[r²SCAN+U] Sc3VO6 (space group R-3): lowest optical phonon frequency = 150 cm-1
[r2SCAN meta-GGA] LiLuTeS (space group P3m1): largest eigenvalue of κ_lat (r2SCAN, phonon BTE, T = 300 K) = 11.73 W/m-K
[HSE06 hybrid DFT] lithium magnesium germanate (space group Pmn2_1): calculated bandgap = 5.81 eV; vs experiment: band gap 5.47 eV (orthorhombic Pmn2_1, powder, 300 K, diffuse reflectance spectroscopy)
[r2SCAN meta-GGA] La3HfSb5 (space group P6_3/mcm): E_form = -1.20 eV per atom
[PBEsol+U+V] Mn3WO6 (space group R-3), element: Mn: mean linear-response U = 6.55 eV, metal–ligand Hubbard ⟨V⟩ (LR) = 0.84 eV, fraction of d character at the top of the valence band in PBEsol+U+V = 25 %
[r2SCAN meta-GGA] Ti2InN MAX phase: mean interband contribution to Im ε between 800 and 2500 nm = 29.1, mean absorption cross section per unit volume of a small sphere in water at wavelengths from 700 to 1350 nm = 4.8 μm² per μm³, mean absorption cross section per unit volume of a small sphere in water at wavelengths from 400 to 700 nm = 14.9 μm² per μm³
[r²SCAN+rVV10] Ba3SiBr2 (space group Immm): mass density = 4.32 g/cm3, E_compound − E_competing phases = -10 meV/atom, cohesive energy per atom = 3.93 eV per atom, DOS at the Fermi level = 0.10 per eV per atom
[r²SCAN+rVV10] Mg4HgS5 (space group R-3m): mass density = 4.19 g/cm3, E_compound − E_competing phases = 63 meV/atom, cohesive energy per atom = 3.68 eV per atom